Calculated properties

Measurements on EuTiO3 (Pm-3m) find a C44 of 116.3 GPa (cubic perovskite, single crystal, 288 K, resonant ultrasound spectroscopy). cubic perovskite EuTiO₃ was studied in vdW-DF2, where its second-order elastic constant C33 equals 297 GPa, its second-order elastic constant C44 equals 92.2 GPa and its second-order elastic constant C66 equals 92.2 GPa.
As measured, CdCr2Se4 (Fd-3m) has a volume of 22.07 Å³/atom (diffraction). spinel CdCr₂Se₄ [No. 227] was studied in DFT-LDA, where its mean atomic volume equals 21.0 Å^3/atom.
In the lab, SnCl2 (Pnma) shows a volume of 26.49 Å³/atom (diffraction). Within optB88-vdW, cotunnite-type SnCl₂ [No. 62] is found to have a mean atomic volume of 26.4 Å^3/atom.
Experiment gives CsB3O5 (P212121) a = 6.213, b = 8.521, c = 9.17 Å (diffraction, on the paper's own axes). CsB3O5 [P212121] was studied in HSE06+D3, where its lattice constant a equals 5.996 Å, its unit cell dimension b equals 8.419 Å and its cell length c equals 9.499 Å.
Within BLYP, BaGa4Se7 [Pc] is found to have a formation enthalpy of -0.89 eV per atom.
When TaPd3 (I4/mmm) is measured, a = 3.88, c = 7.978 Å (D022). Within MS2, D022 TaPd₃ [No. 139] is found to have a lattice constant a of 3.876 Å and a cell length c of 7.954 Å.
As measured, YbSe (Fm-3m) has a formation enthalpy of -443.9 kJ/mol (298 K, mean of second and third law, EuSe thermal functions used, Knudsen weight loss). NaCl-type YbSe was studied in AM05, where its formation enthalpy equals -1.95 eV per atom.
rock-salt SmTe (4f electrons in the valence) was studied in r2SCAN0, where its formation enthalpy equals -2.16 eV per atom.